Computed values

DFT (PBE) gives FeRu (space group P4/mmm, No. 123) (+0.5% uniaxial strain along [100]) (remark: doubtful) a DOS within ~0.2 eV of E_F of 1.419 states/eV per atom, a mean carrier speed at the Fermi energy of 4.272 10⁵ m/s, a strain energy of 0.378 meV/atom and a uniaxial stress (tension positive) of 2.159 GPa.
PET-OMat-S (machine-learned potential) gives a 2D sheet of stannic sulfide (+0.8% uniaxial strain along a shortest lattice vector) a strain energy of 0.464 meV/atom and a uniaxial stress (tension positive) of 0.483 N/m.
PBEsol+D3 predicts that a 2D sheet of cadmium dibromide has an electron affinity of 3.5 eV.
DFT-LDA gives Ti3MoSi8 (space group Amm2) a formation energy of -0.6 eV/atom.
DFT (PBE) gives TaNbVN3 (space group P-6) a length of lattice vector a of 5.133 Å, a lattice parameter c of 2.842 Å, a crystallographic density D_x of 9.393 g/cc, an average nearest-neighbor distance of 2.061 Å, a smallest first-neighbour distance of vanadium of 2.101 Å and a longest V–X distance (X = first-shell neighbor) of 2.101 Å.
PET-MAD-S 1.6 (machine-learned potential) predicts that Hg5Se2Te3 (space group R-3m) has a formation energy of -0.1 eV/atom.
WC predicts that LuSc2N3 (space group Immm, No. 71) has a formation energy of -2.3 eV/atom.
DFT-LDA gives MoTiS4 (space group P-3m1, No. 164) a formation energy of -1.2 eV/atom.
AM05 predicts that TaMo (space group Cmmm, No. 65) has a DOS within ~0.2 eV of E_F of 0.643 states/eV per atom and a mean carrier speed at the Fermi energy of 7.182 10⁵ m/s.
vdW-DF-cx predicts that Al3B5N8 (space group Pmm2, No. 25) (at 3 GPa) has an average electron effective mass of 1.22 m₀.
DFT (PBE) predicts that RbNaHI (space group P4mm, No. 99) has a lowest optical-branch frequency at the BZ center (negative for an imaginary mode) of 34.20 cm^-1, a direction-averaged optical dielectric constant of 2.779, a static refractive index n(0) averaged over directions of 1.667 and a Δn (n_e − n_o) of -0.052.
GLLB-SC predicts that cubic CaTiO3 (space group Pm-3m) (at 12 GPa) has a calculated minimum direct energy gap of 4.544 eV. In the lab, CaTiO3 (orthorhombic perovskite, Pnma) at ambient pressure shows a smallest direct gap of 3.5 eV (Gamma-Gamma, approximate).
DFT (PBEsol) gives Zr6FeTe2 (space group P-62m, No. 189) a DOS within ~0.2 eV of E_F of 0.828 states/eV per atom.
revPBE predicts that ordered CoGe0.25Si0.75 (space group Pm, No. 6) has a DOS within ~0.2 eV of E_F of 0.469 states/eV per atom, a spin polarization near the Fermi level of -24.98 % and a maximum local spin moment of 0.429 Bohr magnetons.
DFT (PBE) gives CoNiSi4 (space group I4_1/amd, No. 141) a DOS within ~0.4 eV of E_F of 0.188 states/eV per atom.
MS2 gives TaIrCo2 (space group P4/mmm) a formation energy of -0.4 eV/atom.
DFT (r2SCAN) gives YInP2 (space group P4/mmm, No. 123) a cell volume per atom of 22 Å3/atom.
HSE06@PBE gives MgZn3Te4 (space group P3m1) (on the lattice of CdZn3Te4) a calculated minimum direct energy gap of 1.925 eV. Experiment gives unstrained MgZn3Te4 (alloy, F-43m) a band gap of 2.4 eV (UV-vis-NIR transmittance).
DFT (PBEsol) gives SnSi3O8 (space group Immm) (-3% biaxial strain in the (010) plane) a longest Si–X distance (X = first-shell neighbor) of 1.888 Å.
PET-OMAD-S (machine-learned potential) predicts that PtZnSeTe (space group P4/mmm) (remark: without LO-TO splitting) has an ω_max(Γ) of 189 cm^-1.
DFT (PBE) gives RuCo4Si10 (space group C2/m, No. 12) (+0.75% uniaxial strain along [010]) a DOS within ~0.4 eV of E_F of 0.345 states/eV per atom, a strain energy of 0.408 meV/atom and a uniaxial stress (tension positive) of 1.349 GPa.
rev-vdW-DF2 predicts that ordered W0.5Mo0.5Te2 (space group P-6m2, No. 187) (remark: without LO-TO splitting) has an ω_max(Γ) of 282 cm^-1.
MACE-MPA-0 (machine-learned potential) predicts that YScFe2O6 (space group P-3m1, No. 164) has a cell volume per atom of 12 Å3/atom.
DFT (PBE) gives La5Mn3In2 (space group I2_13, No. 199) a net magnetization of 0.7 μB/atom.